Calculations on Ru3Mn (space group P63/mmc, #194) (non-spin-polarized) with DFT (r2SCAN) yield a shear modulus μ of 190 GPa and a Young's modulus E of 479 GPa.
With DFT (r2SCAN), we obtain for FeBi2 (space group I4/mcm) a net magnetic moment μ of 0.00 μB/atom.
With DFT (r2SCAN), we obtain for a (110)-oriented surface of Pd7Mn3 (space group C2/m, #12) a surface energy γ of 1.76 J/m2.
With DFT (r2SCAN), we obtain for a (01-11)-oriented surface of V2CoF9 (space group P-3m1, #164) a work function φ of 6.05 eV.
Calculations on AuBaO2 (space group C2/m, #12) with AFQMC on cohesion (against r2SCAN) yield an AFQMC correction to the cohesive energy of -0.09 eV atom⁻¹.
Calculations on NbZr3C4 (space group R-3m, #166) with DFT (r2SCAN) yield a ratio of the DOS at E_F to the average DOS on the fuller side of 0.914 and an average density of states on the fuller side of 0.28 per eV per atom.
With r2SCAN+rVV10, we obtain for a (010)-oriented surface of MnCd3Te4 (space group Pmm2, #25) a surface energy γ of 0.38 J/m2.
Calculations on V2AlO4 (space group Fd-3m, #227) with DFT (r2SCAN) yield a ρ_calc of 4.57 g cm⁻³, an energy above the lowest-energy combination of other phases of -43 meV/atom, a cohesion energy of 6.30 eV atom⁻¹ and a DOS at the Fermi level of 0.16 per eV per atom.
With DFT (r2SCAN), we obtain for Ir3Ca (space group Pm-3m, #221) a net magnetic moment μ of 0.00 μB/atom.
Calculations on chalcopyrite SnBeAs2 (space group I-42d, #122) with hybrid DFT (HSE06) yield a theoretical energy band gap of 1.33 eV.
With r2SCAN+rVV10, we obtain for Sn3AgTe4 (space group P2/c, #13) a V/N of 29.4 Å^3/atom.
Calculations on CsCl-type RuSc with DFT (r2SCAN) yield a ρ_calc of 7.45 g cm⁻³, an energy above the lowest-energy combination of other phases of -34 meV/atom, a cohesion energy of 5.72 eV atom⁻¹ and a DOS at the Fermi level of 0.76 per eV per atom. Experiment gives it a density of 7.4 g/cm³ (B2).
With r2SCAN with spin-orbit coupling in second variation, we obtain for D023 Pd3Mn (space group I4/mmm, #139) a μ_orb of the most magnetic atom (r2SCAN) of 0.006 μB.
With the RPA on two polymorphs (on r2SCAN's orbitals), we obtain for Sr3MgO4 (space group Amm2) an energy above the other polymorph in the random phase approximation of 6 meV/atom.
With DFT (r2SCAN), we obtain for CuGaMo2O8 (space group C2/c) a V/N of 10.6 Å^3/atom.
With r2SCAN+rVV10, we obtain for InGeAs (space group Imm2, #44) a theoretical energy band gap of 0.00 eV.
With DFT (r2SCAN), we obtain for Mn12Ge5 (space group I4/m, #87) a maximum local moment m_max of 3.85 μB, a magnetisation μ_0M of 0.65 T, an unsigned degree of spin polarisation at E_F of 62 % and an E(lowest non-FM order) − E(FM) of -79.4 meV per magnetic atom.
Calculations on Co5MgY12 (space group Immm, #71) with DFT (r2SCAN) yield a theoretical energy band gap of 0.00 eV.
Calculations on CsCl-type BeCo with revTPSS yield a V/N of 8.4 Å^3/atom. When it is measured, the volume is 8.85 Å³/atom (diffraction).
Calculations on ScTlS2 (space group P63/mmc, #194) with DFT (r2SCAN) yield a shear modulus μ of 31 GPa and a Young's modulus E of 79 GPa.
Calculations on wolframite-type scandium tantalate with DFT (r2SCAN) yield a bulk modulus K of 190 GPa.
With DFT (r2SCAN), we obtain for FeTa2B2 (space group P4/mbm, #127) a magnetization μ_0M (r2SCAN) of 0.00 T.
With r2SCAN+DMFT at 600 K with a fixed double counting, we obtain for Ni2CoSc4 (space group R-3m, #166) (double counting: fixed, kelvin: 600) a DMFT magnetic-ion character of the band-edge states (lesser of the two edge values, 0 if there is no gap or a broad band defines it) of 0.00 %.
With DFT (r2SCAN), we obtain for a (101)-oriented surface of CoFeSi (space group Pnma, #62) a work function φ of 4.62 eV.
With r2SCAN, under hydrostatic pressure, we obtain for rubidium superoxide (space group Immm, #71) a bulk modulus B under hydrostatic conditions of 23.3 GPa.
With the RPA on formation and cohesion (on r2SCAN's orbitals), we obtain for Sc2O3 (space group R-3c) an E_f (RPA) of -3.84 eV atom⁻¹ and a cohesive energy E_coh from ACFDT-RPA of 6.88 eV atom⁻¹. When Sc2O3 (Ia-3) is measured, the formation enthalpy is -1906.7 kJ/mol (298 K) and the cohesive energy is 7.07 eV per atom (heats of formation).
Calculations on GaMg2AgTe4 (space group I-42m, #121) with DFT (r2SCAN) yield a shear modulus μ of 15 GPa and a Young's modulus E of 40 GPa.
With hybrid DFT (HSE06), we obtain for popovite (Cu5O10As2) a Heyd–Scuseria–Ernzerhof (HSE06) bulk modulus B of 82 GPa, a G_HSE06 of 44 GPa and an E (HSE06) of 111 GPa.
Calculations on double perovskite La2LiSbO6 with DFT (r2SCAN) yield a formation energy of -2.87 eV atom⁻¹.
Calculations on strontium arsenate (space group R-3m, #166) with hybrid DFT (HSE06) yield a theoretical direct gap E_g^dir of 6.27 eV.
Calculations on MnMgTe2 (space group P-4m2, #115) with hybrid DFT (HSE06) yield a theoretical direct gap E_g^dir of 3.25 eV.
With DFT (r2SCAN), we obtain for a (0001)-oriented surface of Sc2Tb (space group R-3m, #166) a surface energy γ of 1.12 J/m2.